First-principles data

DFT (r2SCAN) predicts that ZrAl2O5 (Cmcm, #63) has a calculated minimum direct band gap of 5.489 eV.
r2SCAN+rVV10 gives TeO2 (Aea2, #41) a volume per atom of 14.0 Å³/atom. Experiment gives TeO2 (P41212) a volume of 14.70 Å³/atom (diffraction).
DFT-LDA gives CdSiF6 (R-3) a ⟨ε_∞⟩ of 2.230, an isotropically averaged refractive index n(λ → ∞) of 1.493 and a birefringence n_∥ − n_⊥ relative to the optic axis of 0.011.
DFT (r2SCAN) predicts that Au4Rb3Cs3I2 (C2/m, #12) has a ΔH_f of -0.80 eV atom⁻¹.
DFT (r2SCAN) gives Ca6SiGeO2 (Imm2, #44) (under 2 GPa pressure) a volume per atom of 20.2 Å³/atom.
DFT (r2SCAN) predicts that Zn2Be3Se5 (R3m, #160) has a ΔH_f of -0.86 eV atom⁻¹.
hybrid DFT (HSE06) predicts that Li2NaSb (Amm2, #38) has an electron band mass of 0.22 mₑ.
DFT (r2SCAN) gives B3AlP3As (Amm2, #38) (under 4.5 GPa pressure) (remark: doubtful: the gap is so narrow that the bands may be crossed or inverted) a calculated band gap of 0.03 eV.
DFT (PBEsol) predicts that Nb2HfSi2C5 (P3m1, #156) has a volume per atom of 12.8 Å³/atom.
hybrid DFT (HSE06) predicts that BaO3 (Aea2) (at 10 GPa) (remark: without LO-TO splitting) has a highest phonon wavenumber at q = 0 (without LO–TO splitting) of 1006 cm⁻¹.
PET-MAD-S 1.6 (machine-learned potential) predicts that Ga3InPSb2As (Pmm2, #25) has a polycrystalline longitudinal sound velocity of 4.312 km s⁻¹, a v_t (polycrystal) of 2.470 km s⁻¹ and a Debye temperature from elastic wave velocities of 274.1 K.
DFT (PBEsol) predicts that InSr3 (P4/mmm, #123) has a minimum optical phonon frequency ω_min at the Γ point (imaginary modes negative) of 54.25 cm⁻¹, a 300 K lattice-scattering resistivity in the basal plane of 38.56 μΩ-cm, a ρ_ph(300 K) along c of 40.33 μΩ-cm, an electron-phonon interaction constant lambda of 0.314 and a mean free path of electrons at 300 K of 6.754 nm.
DFT (r2SCAN) predicts that Zn2Ta (I4/mmm, #139) has a bulk resistivity × MFP, basal plane of 10.46 10⁻¹⁶ Ω m² and a c-axis resistivity–mean free path product of 29.99 10⁻¹⁶ Ω m².
B3LYP gives Al2PSb (P-4m2, #115) (+2% isotropic strain within the (110) plane) a calculated minimum direct band gap of 1.811 eV.
DFT (PBEsol) gives Mg2Lu3In (P-3m1) a volume per atom of 24.3 Å³/atom.
DFT (PBEsol) gives TaW2MoN4 (Amm2) a calculated band gap of 0.00 eV.
DFT (PBEsol) gives Zn3BeS2Se2 (Cmm2, #35) ((001) biaxial strain, ε_∥ = +1%, ε_⊥ = 0) (remark: without LO-TO splitting) a highest phonon wavenumber at q = 0 (without LO–TO splitting) of 467 cm⁻¹.
DFT (r2SCAN) predicts that AgAuNi2 (Fm-3m, #225) has a minimum optical phonon frequency ω_min at the Γ point (imaginary modes negative) of 134.2 cm⁻¹.
DFT (r2SCAN) predicts that VAuBeO4 (I-4, #82) (remark: doubtful) has an electron band mass of 1.21 mₑ.
PET-MAD-S 1.6 (machine-learned potential) gives BaGeO3 (R-3, #148) (+1% isotropic strain within the (11-20) plane) a strain energy per atom of 1.605 meV/atom and an average in-plane stress (σ_xx + σ_yy)/2 (tensile > 0) of 1.743 GPa.
DFT (r2SCAN) predicts that Cs3RbAu2Sb2 (Pm) has a ΔH_f of -0.63 eV atom⁻¹.
MN15-L gives Ga2InN3 (P3m1, #156) a calculated band gap of 0.71 eV.
DFT-LDA gives SiS2F5 (C2/m, #12) a D(E) averaged from about 0.4 eV below to about 0.4 eV above E_F of 0.145 states/eV per atom.
DFT (PBEsol) gives KRhSSe (R3m) (remark: without LO-TO splitting) a highest phonon wavenumber at q = 0 (without LO–TO splitting) of 302 cm⁻¹.
DFT (r2SCAN) predicts that InGa2Al2As5 (I-4m2) has a unit cell dimension a of 4.070 Å, a unit cell dimension c of 28.84 Å, a D_calc of 4.747 g cm⁻³ and a mean distance to the closest neighbouring atom of 2.479 Å.
DD-RSH-CAM gives ZrRb2Cl2Br4 (C2/m, #12) (+2% strain along the [010] axis, no transverse cell relaxation) a calculated minimum direct band gap of 5.777 eV.
DFT (PBEsol) gives AuScGe (P63mc, #186) (uniaxial strain ∥ [11-20]: -0.5%) (remark: doubtful) an electron-phonon interaction constant lambda of 0.297 and a mean free path of electrons at 300 K of 53.00 nm.
DFT (r2SCAN) gives Sc3Sb2Se (Immm, #71) a unit cell dimension a of 4.049 Å, a b lattice parameter of 5.770 Å, a unit cell dimension c of 12.21 Å, a D_calc of 5.325 g cm⁻³, a mean distance to the closest neighbouring atom of 2.848 Å and a minimum distance from Se to its nearest neighbors of 2.809 Å.
hybrid DFT (HSE06) predicts that Ir4Fe (I4/m, #87) (remark: not the ground state) has a D(E) averaged from about 0.4 eV below to about 0.4 eV above E_F of 0.503 states/eV per atom, a spin polarization near E_F of -1.36 % and a largest on-site spin moment of 3.633 Bohr magnetons.
hybrid DFT (HSE06) gives Ga4PN3 (Pm-3m, #221) a volume per atom of 11.3 Å³/atom.
DFT-LDA predicts that Zn5CdS5Se (P3m1, #156) has an electron band mass of 0.15 mₑ.
AK13 predicts that HgZnBe2S4 (P-42m, #111) (-1% isotropic strain within the (001) plane) has a ⟨ε_∞⟩ of 5.337, an isotropically averaged refractive index n(λ → ∞) of 2.310 and a birefringence n_∥ − n_⊥ relative to the optic axis of 0.082.